Simulation summary

Formula & Symmetry & System & Functional & Remark & Result & expt. \\
\hline
cubic Li2BiFe3O8 & P4_332, cubic & compare: mixture & PBEsol & - & volume in PBEsol 10.53 Å³ per atom; formation energy in PBEsol -1.428 eV per atom; largest moment on an atom in PBEsol 2.73 μB & - \\
CaSi(OH)6 & R3 & compare: mixture & PBEsol & - & volume in PBEsol 8.11 Å³ per atom; formation energy in PBEsol -1.753 eV per atom & - \\
orthorhombic CrOCl (chromium(III) oxychloride) & Pmmn, orthorhombic & compare: mixture & PBEsol & - & volume in PBEsol 16.49 Å³ per atom; formation energy in PBEsol -1.599 eV per atom; largest moment on an atom in PBEsol 2.38 μB & formation enthalpy -139 kcal/mol \\
hexagonal WB3P5 & P6_3mc, hexagonal & compare: mixture & PBEsol & - & volume in PBEsol 12.99 Å³ per atom; formation energy in PBEsol -0.419 eV per atom & - \\
NaCl-type tin(II) sulfide & - & compare: structure & PBEsol & - & volume in PBEsol 23.67 Å³ per atom; formation energy in PBEsol -0.445 eV per atom & volume 24.39 Å³/atom (diffraction); SnS (Pnma): formation enthalpy -100 kJ/mol (298 K) \\
scheelite-type sodium periodate & I4_1/a, tetragonal & compare: mixture & PBEsol & - & volume in PBEsol 14.01 Å³ per atom; formation energy in PBEsol -0.672 eV per atom & volume 14.18 Å³/atom (diffraction), formation enthalpy -429.3 kJ/mol (298.15 K) \\
cubic dicalcium silicide & - & compare: structure & PBEsol & - & volume in PBEsol 29.73 Å³ per atom; formation energy in PBEsol -0.457 eV per atom & Ca2Si (Pnma): formation enthalpy -168 kJ/mol (powder, 298 K, Knudsen effusion mass spectrometry and microbalance) \\
triclinic Sc2Hf5O13 & P1, triclinic & compare: mixture & PBEsol & - & volume in PBEsol 11.17 Å³ per atom; formation energy in PBEsol -3.556 eV per atom & - \\
tetragonal ordered Sr0.5Ca0.5F2 & P4/mmm, tetragonal & compare: mixture & PBEsol & - & volume in PBEsol 14.58 Å³ per atom; formation energy in PBEsol -3.940 eV per atom & - \\
tetragonal KNi2Se2 & I4/mmm, tetragonal & compare: mixture & PBEsol & - & volume in PBEsol 19.18 Å³ per atom; formation energy in PBEsol -0.535 eV per atom; largest moment on an atom in PBEsol 0.00 μB & volume 20.49 Å³/atom (300 K, diffraction) \\
rhombohedral CaSm4Ni2B6 & R-3m, rhombohedral & compare: mixture & PBEsol & 4f levels left out & volume in PBEsol 15.71 Å³ per atom; formation energy in PBEsol -0.455 eV per atom & - \\
Li4Ni3GaGe2 & R3m & compare: mixture & PBEsol & - & volume in PBEsol 12.01 Å³ per atom; formation energy in PBEsol -0.394 eV per atom & - \\
monoclinic ordered Na0.5Li0.5BO2 & P2_1/c, monoclinic & compare: mixture & PBEsol & - & volume in PBEsol 9.90 Å³ per atom; formation energy in PBEsol -2.334 eV per atom & - \\
Ca2SiB7 & Pmc21 & compare: mixture & PBEsol & - & volume in PBEsol 11.39 Å³ per atom; formation energy in PBEsol -0.413 eV per atom & - \\
hexagonal LaRh3B2 & P6/mmm, hexagonal & compare: mixture & PBEsol & - & volume in PBEsol 13.35 Å³ per atom; formation energy in PBEsol -0.699 eV per atom & volume 13.63 Å³/atom (diffraction) \\
orthorhombic HfZr5Ir3 & Fmmm, orthorhombic & compare: mixture & PBEsol & - & volume in PBEsol 19.62 Å³ per atom; formation energy in PBEsol -0.666 eV per atom & - \\